Simulation summary

With optB88-vdW, we obtain for cubic perovskite YAlO3 (space group Pm-3m) a bulk modulus of 212 GPa. In experiments on YAlO3 (Pnma), the bulk modulus is 204 GPa (room-temperature measured value quoted from Poirier). Calculations on Sr2NbZrO6 (space group P4/mmm) with PBE+U yield a bulk modulus of 162 GPa. With rev-vdW-DF2, we obtain for ZrSiC2 (space group P-6m2) a bulk modulus of 143 GPa. Calculations on Al2PAs (space group R3m) with PET-OMAD-S+D3(BJ) (machine-learned potential) yield a bulk modulus of 80 GPa. Calculations on cubic BaVO3 with MACE-MPA-0 (machine-learned potential) yield a bulk modulus of 166 GPa. With r2SCAN meta-GGA, we obtain for CdZn2Te3 (space group P3m1) a bulk modulus of 46 GPa. Calculations on GeSi4C5 (space group Cm) with PET-OMat-S (machine-learned potential) yield a bulk modulus of 175 GPa. With r2SCAN meta-GGA, we obtain for ThRh (space group Cmcm) a bulk modulus of 119 GPa. Calculations on B1 LaS with optB88-vdW yield a bulk modulus of 83 GPa. Experiment gives it a bulk modulus of 83 GPa (fcc). Calculations on hcp Fe (space group P63/mmc) with MEAM (force field) yield a bulk modulus of 174 GPa. In experiments on Fe (Im-3m), the bulk modulus is 160 GPa (approximate). Calculations on Co2IrSi6 (space group Immm) with MACE-MPA-0 (machine-learned potential) yield a bulk modulus of 171 GPa. With PET-OMat-S (machine-learned potential), we obtain for Hf2SiN4 (space group Cc) a bulk modulus of 158 GPa.